Calculated properties

Calculations on Sn2Sb2Se2Te3 (Cm) with PBEsol yield an atomic volume of 30.6 Å^3/atom. Calculations on Bi4Se3S3 (P2/m) with vdW-DF-C09 yield an atomic volume of 27.4 Å^3/atom. Calculations on BiGaSr6O2 (P4/mmm) with PBE yield an atomic volume of 27.6 Å^3/atom. With CHGNet 0.3.0 (machine-learned potential), we obtain for cubic SrHfO3 (Pm-3m) an atomic volume of 14.2 Å^3/atom. Calculations on LaSnPb2 (P4/mmm) with PBE yield an atomic volume of 29.9 Å^3/atom. With r2SCAN, we obtain for CSi2N4 (P21/m) an atomic volume of 9.0 Å^3/atom. Calculations on Sn3Mg4SiN8 (P3m1) with PET-OMAD-S+D3(BJ) (machine-learned potential) yield an atomic volume of 12.9 Å^3/atom. With PBEsol, we obtain for Cd4SeS2Te (Pmm2) an atomic volume of 27.6 Å^3/atom. With MACE-MPA-0 (machine-learned potential), we obtain for SrPt5 (P6/mmm) an atomic volume of 19.2 Å^3/atom. When it is measured, the volume is 18.35 Å³/atom (diffraction). With PBEsol, we obtain for CdZnTe2 (P4/mmm) an atomic volume of 24.8 Å^3/atom. With r2SCAN, we obtain for AlNaO2 (P41212) an atomic volume of 12.4 Å^3/atom. Calculations on SnHfGeSiO8 (Pmmm) with PBE yield an atomic volume of 10.9 Å^3/atom. With PBE, we obtain for Al2Co3Ti (Pmma) an atomic volume of 12.2 Å^3/atom. Calculations on InCd (P4/nmm) with PET-OMAD-S (machine-learned potential) yield an atomic volume of 23.3 Å^3/atom. With PBE, we obtain for chalcopyrite MgSiP2 an atomic volume of 21.2 Å^3/atom. When it is measured, the volume is 20.65 Å³/atom (diffraction). With PBEsol, we obtain for HfSi2GeO8 (P-1) an atomic volume of 9.2 Å^3/atom. With r2SCAN, we obtain for CaZnF4 (P4/mmm) an atomic volume of 11.8 Å^3/atom. In experiments on CaZnF4 (I41/a), the volume is 13.00 Å³/atom (diffraction). With PET-OMAD-S (machine-learned potential), we obtain for SnMoO5 (Pmc21) an atomic volume of 15.9 Å^3/atom. Calculations on Mo5Ti2 (C2/m) with EAM (force field) yield an atomic volume of 16.1 Å^3/atom. With r2SCAN, we obtain for TiO2 (P42/nmc) an atomic volume of 9.8 Å^3/atom. Experiment gives TiO2 (P42/mnm) a volume of 10.41 Å³/atom (diffraction). With PBE, we obtain for Mo3TaW2Nb4 (Amm2) an atomic volume of 16.9 Å^3/atom. With PBEsol, we obtain for Pt2GeSi (Pmc21) an atomic volume of 15.5 Å^3/atom. With r2SCAN+D3(BJ)-ATM, we obtain for SnGe3S8 (I-42m) an atomic volume of 23.3 Å^3/atom. Calculations on La3YO6 (Pm) with PBEsol yield an atomic volume of 15.3 Å^3/atom.